First-principles data

Calculations on Ga3PSb2 (Pmm2, No. 25) with DFT-r2SCAN yield a lowest optical phonon at the zone centre (negative if imaginary) of 48.87 cm⁻¹, a mean lattice thermal conductivity at 300 K of 16.80 W/(m K) and a mean lattice thermal conductivity at 300 K with a single isotope of each element of 17.15 W/(m K). With DFT (LDA), we obtain for TaNbCo10 (C2/m) a density of states within about 0.4 eV of the Fermi level of 1.267 states/eV per atom, a spin polarisation near the Fermi level of -26.86 % and a largest spin moment on one atom of 1.195 μB. Calculations on RuIrO4 (Cmmm) with PBEsol+DMFT yield a largest lasting moment of a d shell in the paramagnet of 0.362 μB, a largest instantaneous moment of a d shell of 1.504 μB and a mass enhancement of the quasiparticles of 1.265. Calculations on CsH2I (Pmmn, No. 59) with mBEEF yield an electron effective mass of 1.10 m_e. Calculations on PdO2 (P-3m1, No. 164) (at the lattice parameters of NiO2) with r2SCAN+D3(BJ) yield a theoretical smallest direct gap of 1.443 eV. Calculations on rock-salt AlN (+3.6% [110]/[001] shear strain) with DFT-HSE06 yield a theoretical smallest direct gap of 7.032 eV. In the lab, AlN (F-43m) shows a smallest direct gap of 5.93 eV (film, spectroscopic ellipsometry). Calculations on InMnAgTe3 (P1, No. 1) (+3% isotropic strain within the (100) plane) with r2SCAN+rVV10 yield a largest spin moment on one atom of 4.493 μB. With MS-PBEl, we obtain for SiSn (P63mc) (-2% biaxial strain in the (0001) plane) a volume of 26.7 Å³/atom. With PET-OMAD-S (machine-learned potential), we obtain for InRh2Mg (Fm-3m, No. 225) (remark: without LO-TO splitting) a highest zone-center phonon of 282 cm-1. With r2SCAN+SOC, we obtain for AgHg2GaS4 (I-42m) (-1% biaxial strain in the (001) plane) a volume of 23.5 Å³/atom. Calculations on SrCrF6 (P312) with DFT-r2SCAN yield a volume of 15.5 Å³/atom. In the lab, SrCrF6 (R-3m) shows a volume of 12.52 Å³/atom (diffraction). With MACE-MPA-0 (machine-learned potential), we obtain for Zn6MoZr (P4/mmm, No. 123) a volume of 15.9 Å³/atom. With MACE-MPA-0 (machine-learned potential), we obtain for Zn2AgAu2Sr (P-3m1, No. 164) a volume of 21.4 Å³/atom. With r2SCAN+D3(BJ), we obtain for Ta2Ca2BaO8 (R3m, No. 160) (remark: doubtful) a hole mass (harmonic mean over directions) of 2.789 m_e. Calculations on NiZn (R-3m, No. 166) with MS0 yield a theoretical band gap of 0.00 eV. With DFT-HSE06, we obtain for ZnCdSi2Sb3P (P1, No. 1) a mean distance from Sb to its 4 nearest neighbours of 2.656 Å. Calculations on TiNb2Ru (F-43m) (at 9 GPa) with DFT-r2SCAN yield a lattice constant a of 6.277 Å, a density of 8.989 g/cm³, a mean distance to the nearest neighbour of 2.718 Å and a mean distance from the Nb site to its 8 nearest neighbours of 2.718 Å. Calculations on In2Ba3O6 (I4/mmm, No. 139) (under biaxial strain of +2% in the (110) plane, other dimensions fixed) with DFT-PBEsol (remark: without LO-TO splitting) yield a highest zone-center phonon of 532 cm-1. Calculations on SnHgCd2S4 (Pmm2, No. 25) with DFT-HSE06 yield a density of 5.059 g/cm³, a mean distance to the nearest neighbour of 2.582 Å, a lattice constant a of 4.206 Å, a lattice constant b of 8.685 Å, a lattice constant c of 6.043 Å and a mean distance from the Sn site to its 4 nearest neighbours of 2.787 Å. With HISS, we obtain for MnSb2O6 (P-31m, No. 162) a largest spin moment on one atom of 4.571 μB. Experimentally, MnSb2O6 (trigonal chiral P321) has an ordered moment of 4.6 μB (for Mn, 2.6 K, neutron powder diffraction). Calculations on ZnO (I4/m, No. 87) with r2SCAN+D3(BJ) (remark: without LO-TO splitting) yield a highest zone-center phonon of 664 cm-1. Experimentally, ZnO (P63mc) has a highest zone-centre phonon of 551.7 cm⁻¹ (single crystal, 10 K, inelastic neutron scattering). Calculations on Sc2Cl2I3Br (P1, No. 1) with HSE06+D3 yield a density of 3.599 g/cm³, a mean distance to the nearest neighbour of 2.659 Å, a lattice constant a of 6.747 Å, a lattice constant b of 6.887 Å, a lattice constant c of 7.276 Å and a mean distance from I to its 2 nearest neighbours of 2.876 Å. With WC, we obtain for RbBiIn2Cl6 (R3) (remark: doubtful: it includes the strain energy of another functional's geometry) a formation energy of -1.12 eV/atom. With vdW-DF-cx, we obtain for ReNb2ZrS8 (P3m1, No. 156) a theoretical band gap of 0.00 eV. Calculations on ZrHfO4 (I-4m2, No. 119) (-1.5% isotropic strain within the (001) plane) with DFT-r2SCAN yield a lowest optical phonon at the zone centre (negative if imaginary) of 121.8 cm⁻¹, a mean lattice thermal conductivity at 300 K of 10.32 W/(m K), a lattice thermal conductivity across the c axis at 300 K of 12.87 W/(m K), a lattice thermal conductivity along the c axis at 300 K of 5.212 W/(m K) and a mean lattice thermal conductivity at 300 K with a single isotope of each element of 10.37 W/(m K). Calculations on Ag2SrS2 (P-3m1, No. 164) with vdW-DF3-opt1 (remark: without LO-TO splitting) yield a highest zone-center phonon of 259 cm-1. Calculations on ScMgNO (P4/mmm, No. 123) (-1.2% axial strain in the [001] direction) with DFT-PBEsol yield an energy relative to the unstrained cell of 1.606 meV/atom and a uniaxial stress, positive in tension of -3.938 GPa. With DFT-HSE06, we obtain for CsAlH4 (F-43m) (remark: without LO-TO splitting) a highest zone-center phonon of 1798 cm-1. Calculations on SnNb2Ti (P4_2/mmc, No. 131) with DFT-PBEsol yield a formation energy of -0.25 eV/atom. Calculations on YGaN2 (R3m) with DFT (LDA) yield an electron effective mass of 0.18 m_e. Calculations on Sn4Se7S (R3m) with DFT-PBEsol yield a formation energy of -0.35 eV/atom. Calculations on wurtzite SiC (+1.6% isotropic strain within the (11-20) plane) with WC yield an energy relative to the unstrained cell of 8.983 meV/atom and a mean in-plane stress, positive in tension of 8.303 GPa.